First-principles data

At the DFT (LDA) level, a sheet of MnNiSSe shows a calculated energy gap of 0.0 eV. According to DFT-HSE06, ZnCd2Se3 (I-4m2, No. 119) has a calculated energy gap of 1.8 eV. As measured, ZnCd2Se3 (alloy, P63mc) has a band gap of 1.99 eV (295 K, photoluminescence). According to r2SCAN+rVV10, Ag2TaTi (P2/m, No. 10) has a formation energy from the elements of 0.3 eV per atom. According to rev-vdW-DF2, TiPtS2Se2 (P-3m1) (+2% biaxial strain in the (0001) plane) has a strain perpendicular to the (0001) plane of -2.045 %.